Calculations on TaHfN₂ (space group Amm2) (under uniaxial strain of +2% in the [001] direction) with DFT-r2SCAN yield a volume per atom of 11.2 Å³/atom.
Experimentally, Fe (Im-3m) has a volume of 11.76 Å³/atom (298 K, diffraction). With DFT-PBEsol, we obtain for bcc iron a volume per atom of 10.9 Å³/atom.
As measured, unstrained LiH (Fm-3m) has a volume of 8.45 Å³/atom (diffraction). Calculations on rock-salt lithium hydride (-2.4% (111) biaxial strain) with DFT-PBEsol yield a volume per atom of 7.5 Å³/atom.
Calculations on AlInPSb (space group R3m) (+1% (0001) biaxial strain) with SevenNet-l3i5 (machine-learned potential) yield a volume per atom of 28.9 Å³/atom.
In the lab, TaB2 (P6/mmm) shows a volume of 8.81 Å³/atom (diffraction). With PW91, we obtain for AlB2-type tantalum diboride (space group P6/mmm) a volume per atom of 9.2 Å³/atom.
When Mg2SiO4 (Fd-3m) is measured, the volume is 9.36 Å³/atom (diffraction). Calculations on ringwoodite (magnesium orthosilicate) with rigid-ion Morse (force field) yield a volume per atom of 9.7 Å³/atom.
With PET-MAD-S 1.6+D3(BJ) (machine-learned potential), we obtain for SnSSe (space group C2/m) a volume per atom of 24.5 Å³/atom.
Calculations on ordered Ge₁.₅Si₁.₅N₄ (space group R3̄m) (under uniaxial strain of +1.2% in the [0001] direction) with DFT-PBEsol yield a volume per atom of 9.2 Å³/atom.
With DFT-PBEsol, we obtain for ordered Sn₀.₅Si₀.₅O₂ (space group F4̄3m) a volume per atom of 22.4 Å³/atom.
Calculations on TaTi₃Si₄ (space group Pmmm) with PW91 yield a volume per atom of 15.0 Å³/atom.
Calculations on MgZn4O5 (space group R3m) (at 20 GPa) with MACE-MPA-0+D3(BJ) (machine-learned potential) yield a volume per atom of 10.8 Å³/atom.
In experiments on unstrained InNbO4 (P2/c), the volume is 11.96 Å³/atom (diffraction). Calculations on InNbO₄ (indium niobate) (space group Cmmm) (+1% (001) biaxial strain) with DFT (LDA) yield a volume per atom of 12.3 Å³/atom.